Crystal & Symmetry & Method & Remark & Result & experiment \\
\hline
Rb$_2$NaAsF$_6$ & Fm$\bar{3}$m & HSE06 & - & calculated minimum direct band gap 6.03 eV; density ρ 3.84 g/cm^3; decomposition energy (negative if stable) 54 meV per atom & - \\
BiSeI & Pnma & HSE06 & - & calculated minimum direct band gap 2.13 eV & BiSeI (Pnma): smallest direct gap 1.39 eV (film, room-temperature photoluminescence peak) \\
Lu$_3$SeI$_7$ & P3m1 & HSE06 & - & calculated minimum direct band gap 3.41 eV & - \\
defect chalcopyrite cadmium indium telluride & - & HSE06 & - & calculated minimum direct band gap 1.66 eV & smallest direct gap 1.25 eV (293 K, unpolarized, optical absorption) \\
strontium azide & I422 & HSE06 & - & calculated minimum direct band gap 5.22 eV & - \\
BaIn$_2$Te$_4$ & Cccm & HSE06 & - & calculated minimum direct band gap 1.84 eV & - \\
Cs$_2$MnVO$_4$ & I$\bar{4}$ & r2SCAN+rVV10 & - & calculated minimum direct band gap 0.63 eV & - \\
Sr2BC2N2(CN) & Cm & HSE06 & - & calculated minimum direct band gap 2.25 eV; density ρ 2.87 g/cm^3 & - \\
RbNaTa2O6 & P4/mmm & r²SCAN & - & calculated minimum direct band gap 2.81 eV & - \\
cadmium hydroxide & Pna2$_1$ & HSE06 & - & calculated minimum direct band gap 3.40 eV & - \\
NaPbCu$_2$F$_7$ & Cc & r²SCAN & - & calculated minimum direct band gap 1.32 eV & - \\
Ba2HfReO6 & P4/mmm & HSE06 & - & calculated minimum direct band gap 2.96 eV; density ρ 8.82 g/cm^3 & - \\
CsEr2Cl7 & C2 & HSE06 & 4f levels left out & calculated minimum direct band gap 5.88 eV & - \\
LuOCl & Pmmn & HSE06 & - & calculated minimum direct band gap 6.69 eV; density ρ 5.43 g/cm^3 & - \\
Na$_2$TeI$_6$ & R$\bar{3}$ & HSE06 & - & calculated minimum direct band gap 2.60 eV & - \\
monoclinic Th$_2$Te$_2$BrCl$_3$ & Cm & HSE06 & - & calculated minimum direct band gap 2.04 eV & - \\